Li2(BH4)(NH2) (R-3): calculated and measured properties

### Volume
| source | value | notes |
|---|---|---|
| r2SCAN | 8.83 Å³/atom | calculated |
| experiment | 9.33 Å³/atom | 298 K, diffraction |